DFT results

rhombohedral VBO₄ [R3̄]
functional: HSE06
calculated band gap: 4.44 eV

monoclinic MoCl₃ [C2/m]
functional: PBE
formation energy: -0.94 eV atom⁻¹
expt.: MoCl3 (phase not stated): formation enthalpy -92.5 kcal/mol, or -1 eV/atom (298 K)

hexagonal SrRh₂Cu₃ [P6/mmm]
functional: PBEsol
D_calc: 8.43 g/cm³
total density of states (TDOS) at E_F: 0.67 per eV per atom

AlB2-type TaB₂, compare: mixture
functional: PBEsol
PBEsol band gap: 0.00 eV
expt.: band gap 0 eV (metallic, no gap)

orthorhombic KPbPS₄ [Pnma]
functional: r²SCAN+rVV10
formation energy: -0.82 eV atom⁻¹

rhombohedral ordered SiSb₀.₅As₀.₅ [R3m]
functional: r²SCAN
volume: 26.5 Å^3/atom

rhombohedral LuOCl [R3̄m]
functional: r²SCAN+rVV10
formation energy: -3.46 eV atom⁻¹
expt.: formation enthalpy -987.3 kJ/mol (solution calorimetry in 1.000 N HCl)

tetragonal LiV₂H₆ [I4/mmm]
functional: r²SCAN
formation energy: -0.30 eV atom⁻¹

hexagonal Ba₂YbI₆ [P6̄2m]
functional: r²SCAN+rVV10
formation energy: -1.94 eV atom⁻¹

tetragonal MnGe [P4/mmm]
functional: r²SCAN
highest magnetic moment on any atom: 3.80 Bohr magnetons
net magnetization: 0.00 T
absolute DOS spin polarization at E_F: 0.0 %
ferromagnetic stabilization energy relative to the lowest competing magnetic order: -146.7 meV per magnetic atom
expt.: MnGe (B20, P213): ordered moment 1.81 μB (for Mn, neutron powder diffraction), saturation moment per atom 0.95 μB (in a saturating field, 5 K, approximate; field-induced technical saturation above about 13 T, helimagnet, magnetization curves)

triclinic WICl [P1̄]
functional: HSE06
calculated minimum direct band gap: 2.72 eV

tetragonal Mn₂TlAsTe [P4/mmm]
functional: r²SCAN+rVV10
highest magnetic moment on any atom: 3.99 Bohr magnetons
net magnetization: 0.00 T
ferromagnetic stabilization energy relative to the lowest competing magnetic order: -343.4 meV per magnetic atom

Lu2Co15Cu2 [R-3m]
functional: r²SCAN
D_calc: 9.51 g/cm³
decomposition energy (negative if stable): 31 meV/atom
cohesive energy per atom: 4.66 eV atom⁻¹
total density of states (TDOS) at E_F: 0.65 per eV per atom

tetragonal K₃Bi₅O₁₂ [I4mm]
functional: r²SCAN
volume: 15.4 Å^3/atom

tetragonal Li₃PSe₄ [I4̄2m]
functional: r²SCAN
volume: 23.0 Å^3/atom

orthorhombic KMgFeF₆ [Ima2]
functional: r²SCAN+U
volume: 15.4 Å^3/atom